Simulation summary

1. hexagonal MgScPt(10-10) in P-62m, film 18.4 angstroms in thickness: HSE03 E_vac − E_F 3.4 eV
2. wolframite-type MgMoO4 in P2/c: GGA-PBEsol V/N 11 Å^3/atom; vs experimental value: MgMoO4 (C2/m): volume = 13.23 Å³/atom (293 K, diffraction)
3. fluorite-type PtAl2 in Fm-3m, In substituting for Pt, 1 in 16: PET-MAD-S 1.6 (machine-learned potential) energy of substitution 3.1 eV
4. tetragonal ordered Hf0.2Zr0.8C in I4/mmm: r2SCAN+SOC N(E) within ~0.2 eV of E_F 0.116 states/eV per atom